First-principles data

Calculations on orthoferrosilite (FeSiO₃) with r2SCANh yield a calculated smallest valence-to-conduction band separation at the same k-point of 2.49 eV. Calculations on tetragonal CsInCl₃ [I4/m, no. 87] (geometry: r2SCAN-rVV10) with PBE0 yield a calculated smallest valence-to-conduction band separation at the same k-point of 3.35 eV. Experiment gives CsInCl3 (I4/m) an optical gap of 3.0 eV (charge-ordered distorted double perovskite, 300 K, optical absorbance). Calculations on trigonal Ca(OH)₂ [P-3m1, no. 164] with r2SCANh yield a calculated smallest valence-to-conduction band separation at the same k-point of 5.80 eV. Calculations on KAg2SbS3 [P-1] (on the r2SCAN structure) with HSE06 yield a calculated smallest valence-to-conduction band separation at the same k-point of 2.61 eV. Calculations on cubic Tl₃VS₄ [I-43m, no. 217] (geometry: r2SCAN-rVV10) with HISS yield a calculated smallest valence-to-conduction band separation at the same k-point of 3.02 eV. In experiments on Tl3VS4 (I-43m), the band gap is 1.8 eV. With CAM-B3LYP, we obtain for Tm2ZnS4 [Pnma] (on the r2SCAN structure) (remark: 4f levels left out) a calculated smallest valence-to-conduction band separation at the same k-point of 6.17 eV. Experimentally, Tm2ZnS4 (Pnma) has a band gap of 3.6 eV (olivine type). With HSEsol, we obtain for orthorhombic Ag₂SO₄ a calculated smallest valence-to-conduction band separation at the same k-point of 3.22 eV. With r2SCAN, we obtain for Si-wadeite (K₂Si₄O₉) a calculated smallest valence-to-conduction band separation at the same k-point of 5.91 eV. Calculations on α-alane (AlH₃) with r2SCAN+D4 yield a calculated smallest valence-to-conduction band separation at the same k-point of 3.25 eV. Experiment gives it an optical gap of 3.72 eV (powder, UV-vis diffuse reflectance absorption edge). With r2SCAN+D4, we obtain for orthorhombic Na₃VB₆O₁₃ [P2₁2₁2₁, no. 19] a calculated smallest valence-to-conduction band separation at the same k-point of 3.84 eV. With HSEsol, we obtain for monoclinic Mg₇Si₄O₁₄(OH)₂ [C2, no. 5] a calculated smallest valence-to-conduction band separation at the same k-point of 6.48 eV. Calculations on TlCl [Pm-3m] (on the r2SCAN+rVV10 structure) with mTASK yield a calculated smallest valence-to-conduction band separation at the same k-point of 4.06 eV. Experiment gives TlCl (Pm-3m) a smallest direct gap of 3.41 eV (CsCl structure, 4.2 K, X6+ to X6-). With HSEsol, we obtain for rhombohedral LiNO₃ [R-3c, no. 167] a calculated smallest valence-to-conduction band separation at the same k-point of 5.68 eV. Calculations on orthorhombic Na₂ZnSn₂S₆ [Fdd2, no. 43] (geometry: r2SCAN-rVV10) with G₀W₀@HSE06 yield a calculated smallest valence-to-conduction band separation at the same k-point of 3.65 eV. When it is measured, the band gap is 2.71 eV (orthorhombic). Calculations on KYbSiS4 [P21] (on the r2SCAN structure) with LC-ωPBE yield a calculated smallest valence-to-conduction band separation at the same k-point of 6.11 eV. Calculations on rutile (TiO₂) (structure relaxed at the r²SCAN level) with HISS yield a calculated smallest valence-to-conduction band separation at the same k-point of 4.10 eV. Experiment gives it a smallest direct gap of 3.2 eV (rutile). With revTPSS, we obtain for pyrochlore Y₂Ti₂O₇ a calculated smallest valence-to-conduction band separation at the same k-point of 3.00 eV. With LC-ωPBE, we obtain for tetragonal CuFeSe₂ [P-42m, no. 111] (structure relaxed at the r²SCAN level) a calculated smallest valence-to-conduction band separation at the same k-point of 5.87 eV. With PBEsol-1/2, we obtain for tetragonal Pb₃O₄ (structure relaxed at the r²SCAN level) a calculated smallest valence-to-conduction band separation at the same k-point of 1.96 eV. With HSE06, we obtain for orthorhombic BiPS₄ [Ibca, no. 73] a calculated smallest valence-to-conduction band separation at the same k-point of 2.47 eV. With HSE06, we obtain for LiNbO3-type LiTaO₃ a calculated smallest valence-to-conduction band separation at the same k-point of 5.46 eV. Measurements on it find a smallest direct gap of 4.9 eV (298 K). With HSE06, we obtain for orthorhombic CaGa₂O₄ [Pna2₁, no. 33] a calculated smallest valence-to-conduction band separation at the same k-point of 4.86 eV. Calculations on monoclinic CoP₂ [P2₁/c, no. 14] with PBE yield a calculated smallest valence-to-conduction band separation at the same k-point of 0.49 eV. Measurements on CoP2 (P21/c) find a band gap of 0.34 eV (powder, temperature dependence of resistivity). With PBE0, we obtain for rock salt CaS a calculated smallest valence-to-conduction band separation at the same k-point of 5.04 eV. In experiments on CaS (Fm-3m), the smallest direct gap is 5.34 eV (NaCl structure, 2 K, at X).